In3GaPAs3 [R3m], +3% uniaxial strain along [11-20] by GFN1-xTB (tight binding) => energy difference ΔE with respect to the unstrained lattice 3.396 meV/atom, σ<sub>uniaxial</sub> (tensile > 0) 1.411 GPa
YAlO3 [R-3c] by MACE-MPA-0 (machine-learned potential) => E<sub>f</sub> -3.43 eV per atom; vs experiment: YAlO3 (perovskite, Pnma): formation enthalpy -1813.4 kJ/mol (298 K)
rocksalt InN [#225] by GGA-PBE => compression modulus 155 GPa; vs experiment: bulk modulus 170 GPa
Pt7Si4 [Imm2], -0.5% biaxial strain in the (100) plane by GGA-PBEsol => longest center-to-vertex distance in the Pt coordination polyhedron 2.951 Å, strain along the (100) plane normal 0.768 %
pyrite-type PtSb<sub>2</sub> [#205] by GGA-PBE => volumetric mass density 10.37 g/cm³, mean NN distance 2.715 Å, lattice parameter along the a axis 6.550 Å, mean bond length between the Pt site and its 6 nearest neighbours 2.715 Å; vs experiment: density 10.964 g/cm³ (300 K), a = 6.44 Å
Ag2Cu3InSn2 [Pm], -1% uniaxial strain along [010] by GGA-PBEsol => calculated band-gap energy 0.00 eV
PtK<sub>2</sub>H<sub>4</sub> [#139], -1.6% uniaxial strain parallel to [100] by PET-OMat-S (machine-learned potential) => cell volume per atom 18.6 Å3/atom
Ba2AlTaO6 [P4/mmm] by MACE-MPA-0 (machine-learned potential) => lowest Γ-point phonon frequency excluding acoustic modes (imaginary reported as negative) 56.84 cm⁻¹